Simulation summary

Formula; Space group; System; Method; Remark; Result; measured
SrLa2TiO6; R-3; on the lattice of CaLa2TiO6; HSE06; -; calculated smallest direct gap 5.236 eV; -
K3NbSe4; I-43m, No. 217; -; HSE06; -; "calculated smallest direct gap 2.577 eV; hole mass (harmonic mean over directions) 1.004 m_e"; -
Tl2Ga2Se3Te; R3m; -; BEEF-vdW; doubtful: the gap is so narrow that the bands may be crossed or inverted; calculated smallest direct gap 0.269 eV; -
Rb2SeCl4IBr; I4mm; -; AM05; -; calculated smallest direct gap 2.056 eV; -
KCaBiI6; P312, No. 149; (0001) plane strained biaxially by +1.6%; r2SCAN+D3(BJ)-ATM; -; calculated smallest direct gap 3.217 eV; -
ScY3Ga2N6; P3m1, No. 156; -; PBEsol; -; calculated smallest direct gap 1.082 eV; -
AuCoO2; P63/mmc; -; HSE06; -; calculated smallest direct gap 2.335 eV; -
Au2HgSiS3Se; Cm; -; evGW0@PBEsol; -; calculated smallest direct gap 1.639 eV; -
MgZn2SSe2; I-4m2; +3% biaxial strain in the (100) plane; PBEsol+D3(BJ); -; calculated smallest direct gap 1.428 eV; -
ordered Al0.25In0.375Ga0.375N; P3m1, No. 156; -; PBEsol; -; calculated smallest direct gap 0.322 eV; -
Ba2InPO6; Fm-3m, No. 225; (001) plane strained biaxially by +2.25%; DD-r2SCANH; -; calculated smallest direct gap 2.889 eV; -
ordered Sc0.25Ga0.25Al0.5N; P-42m, No. 111; ε_[001] = -3%, uniaxial; DD-r2SCANH; -; calculated smallest direct gap 5.174 eV; -
Rb2HgSe; Fm-3m, No. 225; -; GW (G0W0@HSE06); -; calculated smallest direct gap 3.050 eV; -
AlSiTe3; P-31m, No. 162; -; HISS+SOC; -; calculated smallest direct gap 1.829 eV; -
ordered Ga0.75Al0.25N; P3m1, No. 156; (0001) plane strained biaxially by -1.2%; HSE06; -; calculated smallest direct gap 3.702 eV; Ga0.75Al0.25N (alloy, P63mc): band gap = 3.95 eV (film, 106 nm, 300 K, spectroscopic ellipsometry)
MgCd3Te4; P3m1; -; DD-RSH-CAM+SOC; -; calculated smallest direct gap 1.916 eV; -